r2SCANh predicts that Mg8Cd15GeS24 (space group P1) has an energy of formation of -1.08 eV per atom.

r2SCANh gives Ba<sub>2</sub>Cu<sub>2</sub>HfSe<sub>5</sub> (space group C2/m) an energy of formation of -1.56 eV per atom.

r2SCANh gives Ga<sub>3</sub>O<sub>3</sub>(AsO<sub>4</sub>) (space group R3m) an energy of formation of -1.85 eV per atom.

r²SCAN predicts that Mo<sub>6</sub>Co<sub>7</sub> μ phase has an energy of formation of 0.08 eV per atom.

Experiment gives SiAs2 (Pbam) a formation enthalpy of -11.1 kJ/mol (298 K, direct synthesis drop calorimetry). r²SCAN predicts that pyrite-type SiAs<sub>2</sub> (space group Pa-3) has an energy of formation of 0.03 eV per atom.

r2SCAN+rVV10 predicts that PrVO3 (space group Pnma) has an energy of formation of -3.28 eV per atom.

r2SCAN+rVV10 predicts that CaNiIn<sub>4</sub> (space group Cmcm) has an energy of formation of -0.39 eV per atom.

r²SCAN gives Cs<sub>4</sub>BaCl<sub>6</sub> (space group R-3c) an energy of formation of -2.42 eV per atom.

r²SCAN gives Ba4PdIn3 (space group Pmm2) an energy of formation of -0.53 eV per atom.

As measured, CaFe2O4 (Pnma) has a formation enthalpy of -1480 kJ/mol, or -2.19 eV/atom (298 K, thermochemical tables). r2SCAN+U gives spinel CaFe<sub>2</sub>O<sub>4</sub> an energy of formation of -2.11 eV per atom.

r2SCAN+U+rVV10 predicts that Mn<sub>3</sub>Ga<sub>2</sub>O<sub>8</sub> (space group C2/m) has an energy of formation of -2.02 eV per atom.

r²SCAN predicts that YTi<sub>2</sub>Ga<sub>4</sub> (space group I4/mmm) has an energy of formation of -0.61 eV per atom.

r2SCAN+rVV10 gives EuNi<sub>2</sub>Sb<sub>2</sub> (space group I4/mmm) an energy of formation of -0.61 eV per atom.

In the lab, SiS2 (Ibam) shows a formation enthalpy of -250 kJ/mol (298 K, thermochemical tables). rev-vdW-DF2 gives SiS<sub>2</sub> (space group P2<sub>1</sub>/c) an energy of formation of -0.67 eV per atom.

r2SCAN+rVV10 predicts that La4Mg3In (space group R-3m) has an energy of formation of -0.26 eV per atom.

r²SCAN predicts that Er<sub>2</sub>Hf<sub>2</sub>O<sub>7</sub> pyrochlore has an energy of formation of -3.86 eV per atom.